With HSE06, we obtain for ordered Si0.5Ge2.5N4 (space group #6) a calculated bandgap of 4.04 eV. With MS2, we obtain for Si2N2O (space group Cmc21) a calculated bandgap of 5.28 eV. Experiment gives BaO3Sn (Pm-3m) a band gap of 3.1 eV (perovskite). With PBEsol, we obtain for cubic BaO3Sn (remark: doubtful) a calculated bandgap of 0.78 eV. Calculations on a slab cut parallel to the (0001) plane of K (≈8 Å thick, K → Na substitution at the outermost K sites) with r²SCAN+D3(BJ) yield a calculated bandgap of 0.00 eV. Calculations on Pb2Se2SnTe (010) (space group #44) (film 12.4 angstroms in thickness) with HSE06@PBE yield a calculated bandgap of 0.96 eV. With rVV10, we obtain for AlGaF6 (space group R-3) a calculated bandgap of 5.69 eV. In the lab, bulk LiGaO2 (Pna21) shows a band gap of 5.6 eV (powder, optical band gap). With HSE06, we obtain for the (100) surface of LiGaO2 (space group Pna21) (13.5 Å film) a calculated bandgap of 3.61 eV. Experimentally, bulk MgSe (zinc blende, F-43m) has a band gap of 4.05 eV (300 K). With HSE06@PBE, we obtain for B1 MgSe (001) (film 16.3 angstroms in thickness) a calculated bandgap of 2.78 eV. Calculations on ordered HgTe0.25S0.75 (space group #215) with PBE0 yield a calculated bandgap of 0.00 eV. Calculations on AlAsGaN (11-20) (space group #160) (film 5.4 angstroms in thickness) with r²SCAN+rVV10 yield a calculated bandgap of 0.51 eV. Calculations on GaAl4As5 (space group I-4) with HSE06 yield a calculated bandgap of 2.13 eV. Calculations on a 2D form of HfSSe (space group #156) (N = 3 layers) with HSE06@PBE yield a calculated bandgap of 1.40 eV. In experiments on Nb2O5 (amorphous), the band gap is 3.4 eV. With PBE, we obtain for Nb2O5 (space group #63) a calculated bandgap of 2.72 eV. When In0.5Al0.5P (alloy, F-43m) is measured, the smallest direct gap is 2.69 eV (film, 5 K). Calculations on CuPt-ordered In0.5Al0.5P (11-20) (space group #160) (film 6.1 angstroms in thickness) with PBEsol yield a calculated bandgap of 0.62 eV. Measurements on bulk O2Si (quartz, P3121) find a band gap of 9.0 eV (approximate). With HSE06, we obtain for alpha-cristobalite O2Si (001) (film 10.7 angstroms in thickness) a calculated bandgap of 5.38 eV. With PBE, we obtain for CoFe5Pd3Rh (space group #99) a calculated bandgap of 0.00 eV.